DFT results

We ran PBEsol-1/2 on karrooite (magnesium dititanate) (Cmcm, #63) (on the r2SCAN structure) and found that its computed band gap is 4.44 eV. When it is measured, the band gap is 3.6 eV (298 K). We ran AM05 on La5Si3 (I4/mcm, #140) and found that its magnetic moment per atom is 0.00 μ_B/atom. When Cr3Si (Pm-3n) is calculated with DFT (r2SCAN), the unit-cell parameter a is 4.506 angstrom. Measurements on it find a = 4.56 Å. When ThCr2Si2-type BaPd2As2 (I4/mmm, #139) is calculated with PBE+D3, the longitudinal acoustic velocity (vL) is 4.07 km s⁻¹, the S-wave velocity VS is 2.17 km s⁻¹ and the θD is 262 K. Measurements on BaPd2As2 (ThCr2Si2-type tetragonal, I4/mmm) find a Debye temperature of 144 K (single crystal, calorimetric, specific heat). We ran G0W0@r²SCAN, plus r²SCAN's shift by spin-orbit coupling on Ruddlesden-Popper Ba3Zr2S7 (P4_2/mnm, #136) (on the r2SCAN+rVV10 structure) and found that its computed band gap is 1.89 eV. As measured, it has a band gap of 1.28 eV (single crystal, 295 K, photoluminescence peak). When K2Mn(SO4)2·2H2O (P-1, #2) is calculated with DFT (r2SCAN), the computed Eg^dir is 3.97 eV. We ran LAK on La5Ge3 (P63/mcm) and found that its unit-cell parameter a is 9.137 angstrom and its lattice parameter c is 7.123 angstrom. Experiment gives it a = 8.946, c = 6.893 Å (polycrystal, powder X-ray diffraction). We ran r²SCAN0 on B1 potassium iodide and found that its θD is 137 K. Experiment gives it a Debye temperature of 132 K (cubic).